Computed values

| crystal | space group | case | method | remark | result | observed |
|---|---|---|---|---|---|---|
| La2Mn2O3Se2 | I4/mmm, no. 139 | - | LDA | - | highest spin moment of any atom 4.480 μ_B | ordered moment = 4.5 μB (tetragonal layered, for Mn, neutron powder diffraction) |
| YFe5Al7 | Imm2, no. 44 | - | PBE | - | highest spin moment of any atom 2.220 μ_B | - |
| NaMn7O7F | P3m1, no. 156 | uniaxial [0001] strain of +0.8% | PBE | not the ground state | highest spin moment of any atom 4.005 μ_B; total energy per atom referenced to zero strain 0.128 meV per atom; tension-positive uniaxial stress 0.438 GPa | - |
| Fe4Hf4Ge7 | I4/mmm, no. 139 | - | PBE | - | highest spin moment of any atom 1.340 μ_B | - |
| Cs4CrPtF12 | R-3m, no. 166 | - | r2SCAN | - | highest spin moment of any atom 1.683 μ_B | - |
| EuTiO3 | Pm-3m, no. 221 | - | r2SCAN+rVV10 | - | highest spin moment of any atom 6.446 μ_B | - |
| Ba2ZrMoO6 | Fm-3m | -3.6% uniaxial strain along [111], other dimensions held | LDA | doubtful | highest spin moment of any atom 0.000 μ_B | - |
| LaNiCd | Pnma, no. 62 | - | PBE | - | highest spin moment of any atom 0.000 μ_B | - |
| MgCrFeO4 | C2/c, no. 15 | - | r2SCAN | - | highest spin moment of any atom 4.130 μ_B | - |
| Sc5FeN6 | P-3m1, no. 164 | - | AM05 | - | highest spin moment of any atom 0.942 μ_B | - |
| Co3Sn2S2 | R-3m | +4.5% biaxial strain in the (10-10) plane, other dimensions held | PBE | - | highest spin moment of any atom 0.434 μ_B; total energy per atom referenced to zero strain 38.60 meV per atom; mean in-plane stress σ∥ (positive = tensile) 7.816 GPa | unstrained Co3Sn2S2 (rhombohedral shandite, R-3m): ordered moment = 0.3 μB (for Co, earlier transport measurements as cited) |
| Ni3TeO6-type ScMn2SbO6 | - | - | PBE | not the ground state | highest spin moment of any atom 4.446 μ_B | ordered moment = 4.62 μB (for Mn, 4 K, neutron powder diffraction) |
| Zn2TiMnO6 | P4/mmm, no. 123 | lattice fixed to that of Cd2TiMnO6 | PBE+U | - | highest spin moment of any atom 3.210 μ_B | - |
| FeNi5O6 | C2/m, no. 12 | under biaxial strain of -1% in the (001) plane | PBE | not the ground state | highest spin moment of any atom 3.575 μ_B; mean in-plane stress σ∥ (positive = tensile) -2.187 GPa | - |
| CaMnF4 | I4/mcm, no. 140 | (001)-plane biaxial strain: +2.4%, cell clamped out of plane | PBE | - | highest spin moment of any atom 4.144 μ_B; total energy per atom referenced to zero strain 6.862 meV per atom; mean in-plane stress σ∥ (positive = tensile) 3.245 GPa | - |
| W2TiVO8 | Immm, no. 71 | - | HSE06 | not the ground state | highest spin moment of any atom 1.508 μ_B | - |